Simulation summary

PBE gives Al6C3O2 [No. 166] a V/N of 11.8 Å³ per atom.
rigid-ion Morse (force field) predicts that Zr3SiO8 [R-3m] has a V/N of 10.7 Å³ per atom.
In the lab, Co (Fm-3m) shows a volume of 11.13 Å³/atom (291 K, diffraction). PBE gives Co [No. 225] a V/N of 11.0 Å³ per atom.
PET-OMAD-S (machine-learned potential) gives Zr5C3Si2 [No. 12] (pressure: 3 GPa) a V/N of 14.9 Å³ per atom.
In experiments on NbIr (P4/mmm), the volume is 15.68 Å³/atom (diffraction). PBEsol predicts that CuAu-type NbIr has a V/N of 15.5 Å³ per atom.
In the lab, ScN (Fm-3m) at ambient pressure shows a volume of 11.39 Å³/atom (diffraction). r2SCAN gives rock-salt ScN [Fm-3m] (at 5 GPa) a V/N of 11.2 Å³ per atom.
PBEsol predicts that LiS [No. 194] has a V/N of 15.8 Å³ per atom.
MACE-MPA-0 (machine-learned potential) predicts that PtCu3 [No. 12] (ε_biax = -0.75% in the (100) plane) has a V/N of 12.9 Å³ per atom.
r2SCAN predicts that TiIrSi2 [No. 11] (ε_biax = +2% in the (001) plane) has a V/N of 14.4 Å³ per atom.
PBE+D3(BJ) predicts that LaAsO4 [No. 141] has a V/N of 15.3 Å³ per atom.
PET-MAD-S 1.6 (machine-learned potential) predicts that Cu2TlTe2 [I4/mmm] has a V/N of 24.8 Å³ per atom.
PBE gives Cd3HgS4 [No. 6] a V/N of 26.3 Å³ per atom.
SevenNet-l3i5+D3(BJ) (machine-learned potential) predicts that ZrGe2SiO8 [Imm2] has a V/N of 10.0 Å³ per atom.
r2SCAN predicts that Hf2TiC3 [I4/mmm] has a V/N of 11.8 Å³ per atom.
Experimentally, unstrained CaMnBi2 (P4/nmm) has a volume of 28.05 Å³/atom (diffraction). PET-OMat-S (machine-learned potential) predicts that CaMnBi2 [I-4m2] (+4.5% uniaxial strain along [100]) has a V/N of 28.3 Å³ per atom.
LDA gives V3PdCu3Zn [No. 99] a V/N of 12.2 Å³ per atom.